Calculated properties

| compound | symmetry | system | functional | result | lab value |
|---|---|---|---|---|---|
| Cr3Si-type V3Pt | - | - | PBEsol+DMFT | max. long-lived d moment (PM state) 0.325 Bohr magnetons; largest instantaneous d-shell magnetic moment 1.910 Bohr magnetons; quasiparticle mass enhancement 1.335 | - |
| BaNiS3 | P63/mmc | - | PBEsol | heat of formation -1.00 eV atom⁻¹ | - |
| CuAl2-type Ta2Ni | - | - | r2SCAN | a-axis length 6.195 Å; cell length c 4.841 Å; density 15.03 g/cc; mean nearest-neighbour (NN) spacing 2.558 Å; average distance d_avg from Ni to the 10 nearest atoms 2.585 Å | a = 6.197, c = 4.86 Å (diffraction) |
| Ta6RhSb | P-4m2 | 2/2 SL | MS-B86bl | DOS near EF (about ±0.4 eV) 0.740 states/eV per atom | - |